Simulation summary

r²SCAN+D3(BJ) predicts that 1T-TaTe2 in P-3m1, no. 164 (remark: without LO-TO splitting) has a highest zone-center phonon of 221 cm-1.

r²SCAN+rVV10 predicts that Ru2Rh4In5Ga in I4mm, no. 107 (+2% [110] uniaxial strain) has a volume of 16 Å³/atom.

In experiments on unstrained SnO2 (rutile (cassiterite), P42/mnm), the highest zone-centre phonon is 773 cm⁻¹ (Raman). DFT-r2SCAN gives rutile SnO2 in P42/mnm, no. 136 (-1.5% [110] uniaxial strain) (remark: without LO-TO splitting) a highest zone-center phonon of 782 cm-1.

DFT-HSE06 gives Cs5AuO2Te in P4/mmm, no. 123 a calculated smallest direct gap of 2.241 eV.